First-principles data

In experiments on MgZn2O3 (alloy, P63mc), the band gap is 3.99 eV (film, optical transmission). HSE06 gives MgZn2O3 in Immm, #71 a computed lowest direct band-gap energy E_dir of 4.248 eV.
PBEsol gives MgTaSb in P4/nmm, #129 (lattice fixed to that of MgHfSb) a bulk resistivity × MFP, c direction of 38.06 10⁻¹⁶ Ω m².
PBEsol gives Mg2PbSnSe4 in Pmm2, #25 (remark: doubtful) a direction-averaged optical dielectric constant of 13.76 and a long-wavelength index of refraction (isotropic average) of 3.709.
r²SCAN predicts that MoBr3 in C2/m, #12 has a magnetic moment per atom of 0.00 μ_B/atom.
SevenNet-0 (machine-learned potential) gives InAl3AsSb3 in Cm, #8 ((001)-plane biaxial strain: +2%) a lowest zone-center optical phonon frequency (negative if imaginary) of 49.16 cm⁻¹.
SCAN+rVV10 gives Li5Pd in P-62m, #189 a computed bandgap energy of 0.00 eV.
vdW-DF-cx predicts that CaMg3Se4 in Cm (-3.6% uniaxial strain along [010]) has a computed bandgap energy of 2.61 eV.
r²SCAN predicts that MgCdZn3Se5 in R3m, #160 (lattice fixed to that of MgCdZn3S5) (remark: without LO-TO splitting) has a highest optical phonon frequency at Γ of 388 cm⁻¹.
r²SCAN gives MgZrZn in P4/nmm a volume per atom of 19.5 Å^3/atom.
DSH predicts that MgS in P42/mnm has a computed lowest direct band-gap energy E_dir of 5.479 eV.
r2SCAN+rVV10 predicts that SnSSe in P21/m has an a of 6.133 Å, a unit cell dimension b of 3.746 Å, a lattice parameter c of 6.476 Å, a crystallographic density Dx of 5.129 g/cm^3, an average distance from each atom to its closest neighbor of 2.618 Å and an interaxial angle β in the conventional cell of 90.59 degrees.
PBEsol gives Sr3InO in Pm-3m, #221 ((001)-plane biaxial strain: -2%) a volume per atom of 26.8 Å^3/atom.